First-principles data

compound & space group & functional & result & observed \\
\hline
α-cadmium diphosphide & - & DFT (r2SCAN) & calculated direct gap E$_g$^dir 1.92 eV & CdP2 (P43212): band gap 2.06 eV (single crystal, 300 K) \\
CsAlBi4 & Pnma & hybrid DFT (HSE06) & calculated direct gap E$_g$^dir 0.41 eV & - \\
Na2InRhS4 & R-3m & r2SCANh & calculated direct gap E$_g$^dir 2.37 eV; mass density 4.27 g/cm3; energy relative to the most stable decomposition products 22 meV atom⁻¹ & - \\
SiC & R-3 & hybrid DFT (HSE06) & calculated direct gap E$_g$^dir 4.04 eV & SiC (cubic, F-43m): smallest direct gap 6.0 eV (300 K) \\
CuGdLaO$_6$Ti & P$\bar{1}$ & r2SCAN+U & calculated direct gap E$_g$^dir 2.00 eV & - \\
AlAsBeTe & R3m & hybrid DFT (HSE06) & calculated direct gap E$_g$^dir 2.79 eV & - \\
LuNbO$_3$ & Amm2 & hybrid DFT (HSE06) & calculated direct gap E$_g$^dir 2.24 eV; calculated E$_g$ (with SOC) 2.21 eV & - \\
CsWOF6 & Cm & hybrid DFT (HSE06) & calculated direct gap E$_g$^dir 3.88 eV & - \\